Computed values

| Crystal | Symmetry | Case | Functional | Remark | ω_max(Γ) [cm⁻¹] | experimental value |
|---|---|---|---|---|---|---|
| Au3Ag2 | #12 | +2.4% biaxial (001) strain at constant perpendicular cell length | SevenNet-l3i5 (machine-learned potential) | without LO-TO splitting | 116 | - |
| CsK2ScP2O8 | #164 | - | DFT-PBEsol | without LO-TO splitting | 1140 | - |
| Pb5SiC2 | #160 | - | DFT-r2SCAN | without LO-TO splitting | 490 | - |
| Ba2CuNiO4 | #12 | under biaxial strain of -1% in the (001) plane | DFT-PBEsol | without LO-TO splitting | 569 | - |
| Ca4TaNbN6 | #5 | - | HISS | without LO-TO splitting | 814 | - |
| MgH2CdO2Cl2 | P3m1 | - | DFT-PBEsol | without LO-TO splitting | 3579 | - |
| Sc4Pd3PtBi4 | #215 | - | PET-OMat-S (machine-learned potential) | without LO-TO splitting | 216 | - |
| Ta3Tl | #123 | - | vdW-DF3-opt1 | without LO-TO splitting | 181 | - |
| In3GaPAs3 | #156 | - | DFT-PBEsol | without LO-TO splitting | 315 | - |
| FrCsAgTlCl6 | #216 | - | DFT-PBEsol | without LO-TO splitting | 225 | - |
| Ga4NP2Sb | #156 | +2% axial strain in the [1-100] direction | DFT-PBEsol | without LO-TO splitting | 588 | - |
| orthorhombic InVO4 | - | -1.6% axial strain in the [100] direction | DFT-PBEsol | without LO-TO splitting | 929 | unstrained InVO4 (Cmcm): highest zone-centre phonon 918 cm⁻¹ (Raman) |
| MgZnSSe | P4/mmm | - | DFT-PBEsol | without LO-TO splitting | 265 | - |
| BaSrMgAs2 | Cmc21 | at 2 GPa | DFT-r2SCAN | without LO-TO splitting | 284 | - |
| WMo3SSe7 | P3m1 | at 4.5 GPa | GFN1-xTB (tight binding) | without LO-TO splitting | 374 | - |
| Pd4PtAg4 | #139 | -2% axial strain in the [001] direction | DFT-r2SCAN | without LO-TO splitting | 176 | - |
| MgHfAg4 | #65 | P = 3 GPa | DFT-r2SCAN | without LO-TO splitting | 243 | - |
| In3Al2P2As3 | #160 | - | DFT-r2SCAN | without LO-TO splitting | 434 | - |
| TiAl3-type TaPt3 | - | - | MACE-MPA-0 (machine-learned potential) | without LO-TO splitting | 140 | - |
| K2HfRuO6 | #225 | - | MACE-MPA-0 (machine-learned potential) | without LO-TO splitting | 791 | - |
| ZrMoZn4 | #216 | - | PET-OMat-S (machine-learned potential) | without LO-TO splitting | 311 | - |
| InGeSb | #198 | - | DFT-HSE06 | without LO-TO splitting | 185 | - |
| HfTaNi4Si4 | #65 | P = 20 GPa | optPBE-vdW | without LO-TO splitting | 604 | - |
| K2LiAlH6 | Fm-3m | +0.8% biaxial strain in the (001) plane | DFT-r2SCAN | without LO-TO splitting | 1511 | - |